Simulation summary

L10 NiFe [#123] / vdW-DF-C09 / magnetization M: 1.6 μB per atom; vs expt.: NiFe (alloy, Fm-3m): saturation moment per atom 1.64 μB (magnetic induction)
VMoSTe<sub>3</sub> [#156] / r2SCAN / magnetization M: 0.2 μB per atom